Computed values

| Formula | Space group | observed | Functional | Result |
|---|---|---|---|---|
| Li2AlCrS4 | R-3m | - | DFT (PBE) | formation energy -1.13 eV/atom |
| Cs2RuAsH6 | No. 44 | - | DFT (r2SCAN) | calculated band gap 1.76 eV |
| CsVF6 | R-3 | - | r2SCAN+rVV10 | net magnetic moment 0.00 μB/atom |
| orthorhombic LaTaO4 | - | - | DFT (r2SCAN) | bulk modulus 140 GPa |
| Pr4Be3Si3B6 | Amm2 | - | DFT (PBE) | density 5.00 g/cm³; states at Fermi level 0.26 per eV per atom |
| BeIn2Te4 | I-4 | - | hybrid DFT (HSE06) | calculated band gap 1.57 eV |
| InSbO4 | P21212 | - | r2SCANh | volume 11.9 Å³/atom |
| CeBe2C2 | No. 70 | - | DFT (PBE) | largest atomic moment 0.12 μB; magnetisation 0.03 T; size of the spin polarisation at Fermi level 54 %; lead of parallel spins over the best other order 1 meV per magnetic atom |
| perovskite LaRhO3 | - | volume = 12.43 Å³/atom (294 K, diffraction) | r2SCAN+rVV10 | volume 12.4 Å³/atom |
| CaYScO4 | No. 91 | - | r2SCAN+U | volume 14.5 Å³/atom |
| TlLuF6 | Amm2 | - | hybrid DFT (HSE06) | calculated band gap 4.17 eV |
| Ba2Mn3CoAs4 | C2/m | - | DFT (r2SCAN) | volume 22.7 Å³/atom |
| Ca3N2 | No. 12 | Ca3N2 (cubic, Ia-3): density = 2.67 g/cm³ (298 K) | DFT (r2SCAN) | density 2.88 g/cm³; energy above competing phases 39 meV/atom; cohesive energy 4.08 eV/atom |
| CuSeCN | No. 186 | - | DFT (r2SCAN) | density 3.58 g/cm³; energy above competing phases 355 meV/atom; cohesive energy 4.45 eV/atom |
| α-PbF2 | Pnma | PbF2 (phase not stated): band gap = 5.8 eV (300 K) | r2SCANh | calculated band gap 5.52 eV |
| MgB2O4 | No. 40 | - | PBEsol, at 300 K with vibrations | volume at 300 K with vibrations by PBEsol 8.17 Å³ per atom |
| KAgSe | No. 141 | KAgSe (PbFCl type, P4/nmm): density = 4.84 g/cm³ (X-ray density, X-ray diffraction) | DFT (PBE) | density 3.04 g/cm³; energy above competing phases 18 meV/atom; cohesive energy 2.69 eV/atom |
| LiTaNi2Sb2 | No. 160 | - | DFT (PBEsol) | volume 17.0 Å³/atom |
| Na2BaVS4 | No. 114 | - | DFT (r2SCAN) | largest atomic moment 0.86 μB; magnetisation 0.00 T; lead of parallel spins over the best other order -2 meV per magnetic atom |
| LuCo2Cr3S8 | No. 166 | - | DFT (r2SCAN) | largest atomic moment 2.69 μB; magnetisation 0.14 T; lead of parallel spins over the best other order -73 meV per magnetic atom |
| NaB3S | No. 127 | - | DFT (PBE) | volume 13.5 Å³/atom |
| Li2SrGe | No. 59 | - | DFT (PBE) | formation energy -0.43 eV/atom |
| Li2Be3GeN4 | No. 160 | - | DFT (r2SCAN) | net magnetic moment 0.00 μB/atom |
| MgMn2PdO6 | No. 65 | - | r2SCAN+U | largest atomic moment 2.79 μB; magnetisation 0.69 T; size of the spin polarisation at Fermi level 58 %; lead of parallel spins over the best other order 8.5 meV per magnetic atom |